compound & symmetry & system & theory & remark & result & experiment \\
\hline
MgInAlTe4 & I-4, No. 82 & titanium-for-indium substitution, substitution level 1/5 & HSE06 & - & computed largest eigenvalue gap in the neighborhood of the Fermi level 2.262 eV; computed E_gap (HOMO-LUMO) 2.262 eV; net μ_spin per cell 1 μB; maximum site-projected spin moment 0.942 μB & - \\
elpasolite cesium sodium lanthanum chloride & - & neutral cesium vacancy, supercell size: 30 atoms & HSE06 & doubtful: the cell's symmetry or starting geometry may have kept it from a lower structure & computed largest eigenvalue gap in the neighborhood of the Fermi level 6.353 eV; computed E_gap (HOMO-LUMO) 0.000 eV; maximum site-projected spin moment 0.070 μB & - \\
NaGaCl4 & P212121 & Cd substituting for Na, 1 in 4 & r2SCAN & - & computed largest eigenvalue gap in the neighborhood of the Fermi level 2.828 eV; computed E_gap (HOMO-LUMO) 0.136 eV & - \\
Ba3MoO6 & C2/m, No. 12 & - & HISS & - & computed largest eigenvalue gap in the neighborhood of the Fermi level 3.917 eV; computed E_gap (HOMO-LUMO) 3.917 eV & - \\
rutile titanium dioxide & P4_2/mnm, No. 136 & lanthanum-for-titanium substitution, La doping level: 12.5% & HSE06 & - & computed largest eigenvalue gap in the neighborhood of the Fermi level 3.998 eV; computed E_gap (HOMO-LUMO) 0.000 eV & undoped TiO2 (rutile, P42/mnm): band gap = 3.0 eV (direct) \\
Mg2Cd3S5 & Imm2, No. 44 & neutral sulfur vacancy (next to 3 Cd and 1 Mg), supercell size: 30 atoms & r2SCAN & - & computed largest eigenvalue gap in the neighborhood of the Fermi level 2.339 eV; computed E_gap (HOMO-LUMO) 2.339 eV & - \\
B-type yttrium oxide & - & hydrogen-for-oxygen substitution (site 5 of 5), substitution level 1/18 & HSE06 & - & computed largest eigenvalue gap in the neighborhood of the Fermi level 4.215 eV; computed E_gap (HOMO-LUMO) 1.212 eV; net μ_spin per cell 1 μB; maximum site-projected spin moment 0.038 μB & undoped Y2O3 (Ia-3): band gap = 5.6 eV (approximate) \\
Ti2PtNiSi2 & R3m, No. 160 & neutral silicon vacancy (4-fold site), supercell size: 24 atoms & WC & - & computed largest eigenvalue gap in the neighborhood of the Fermi level 0.275 eV; computed E_gap (HOMO-LUMO) 0.000 eV & - \\
kesterite-type copper zinc germanium sulfide & - & - & DSH & - & computed largest eigenvalue gap in the neighborhood of the Fermi level 2.394 eV; computed E_gap (HOMO-LUMO) 2.394 eV & band gap = 2.25 eV (single crystal, spectroscopic ellipsometry at room temperature) \\
KNaTiF6 & P312, No. 149 & neutral interstitial potassium, supercell size: 27 atoms & HSE12 & - & computed largest eigenvalue gap in the neighborhood of the Fermi level 5.912 eV; computed E_gap (HOMO-LUMO) 0.419 eV; net μ_spin per cell 1 μB; maximum site-projected spin moment 0.315 μB & - \\
iodine (I) & C2, No. 5 & substitutional tellurium (site 3 of 4), substitution level 1/24 & r²SCAN0 & doubtful & computed largest eigenvalue gap in the neighborhood of the Fermi level 1.424 eV & undoped I2 (orthorhombic): band gap = 1.3 eV (approximate value) \\
pyrite-type SiN2 & - & chlorine-for-nitrogen substitution, substitution level 1/16 & evGW0@r²SCAN & - & computed largest eigenvalue gap in the neighborhood of the Fermi level 4.409 eV; computed E_gap (HOMO-LUMO) 4.409 eV & - \\